{"compound": "Ca₃Ti₂N₆", "space_group": "C2/m, #12", "method": "r2SCAN", "volume per atom [Å³ per atom]": 14}
{"compound": "CoFeVO₄", "space_group": "Imma, #74", "method": "r2SCAN", "volume per atom [Å³ per atom]": 10}
{"compound": "MnAlF₅", "space_group": "Cmcm, #63", "method": "r2SCAN", "volume per atom [Å³ per atom]": 12, "experiment": "volume 12.03 Å³/atom (diffraction)"}
{"compound": "CuAlF₆", "space_group": "R32, #155", "method": "PBE", "volume per atom [Å³ per atom]": 12}
{"compound": "NaLi₂NbO₄", "space_group": "Pnma, #62", "method": "HSE06", "volume per atom [Å³ per atom]": 13}
{"compound": "RuPtGa₂", "space_group": "Fm3̄m, #225", "method": "r2SCAN", "volume per atom [Å³ per atom]": 14}
{"compound": "Li₅Zn₂Al", "space_group": "R3̄m, #166", "method": "PBE", "volume per atom [Å³ per atom]": 16}
{"compound": "Ca₂YAs₂", "space_group": "P3̄m1, #164", "method": "PBE", "volume per atom [Å³ per atom]": 31}
{"compound": "Ca₂ZnAl₃", "space_group": "P6₃/mmc, #194", "method": "r2SCAN", "volume per atom [Å³ per atom]": 21}
{"compound": "AgInTe₂ (silver indium telluride)", "space_group": "P4̄m2, #115", "method": "HSE06", "volume per atom [Å³ per atom]": 34, "experiment": "AgInTe2 (I-42d): volume 33.02 Å³/atom (diffraction)"}
{"compound": "Cs2Ga2Se5", "space_group": "C2/c", "method": "PBE", "volume per atom [Å³ per atom]": 36}
{"compound": "CaFeO₃ (calcium ferrate(IV))", "space_group": "P1̄, #2", "method": "r²SCAN+U", "volume per atom [Å³ per atom]": 12}
{"compound": "Li₅AlS₄", "space_group": "P2₁/m, #11", "method": "r²SCANh", "volume per atom [Å³ per atom]": 17}
{"compound": "AcCo₂As₂", "space_group": "I4/mmm, #139", "method": "r2SCAN", "volume per atom [Å³ per atom]": 19}
{"compound": "ScVGe", "space_group": "P4/nmm", "method": "PBEsol", "volume per atom [Å³ per atom]": 17}
{"compound": "NaInO₂ (sodium indate)", "space_group": "I4̄2d, #122", "method": "PBE", "volume per atom [Å³ per atom]": 16}
{"compound": "Li₂MnH₅", "space_group": "Cmcm, #63", "system": "non-spin-polarized", "method": "PBE", "volume per atom [Å³ per atom]": 7}
{"compound": "Ga(OH)3", "space_group": "Cc", "method": "r²SCAN+U+rVV10", "volume per atom [Å³ per atom]": 7}
{"compound": "BaAgSb₂", "space_group": "I4/mmm, #139", "method": "r2SCAN", "volume per atom [Å³ per atom]": 31}
{"compound": "Cm₂Ti₂O₇", "space_group": "Fd3̄m, #227", "method": "r2SCAN", "volume per atom [Å³ per atom]": 12}
{"compound": "Ca₅I₂O₁₂", "space_group": "P1, #1", "method": "PBE", "volume per atom [Å³ per atom]": 14}
{"compound": "Rh₂CrGe", "space_group": "Fm3̄m, #225", "method": "PBE", "volume per atom [Å³ per atom]": 14}
{"compound": "Ag₂Ni₂TiO₅", "space_group": "Pm, #6", "method": "r²SCAN+U", "volume per atom [Å³ per atom]": 12}
{"compound": "Fe₆Zn₂C", "space_group": "P4/mmm, #123", "method": "r2SCAN", "volume per atom [Å³ per atom]": 11}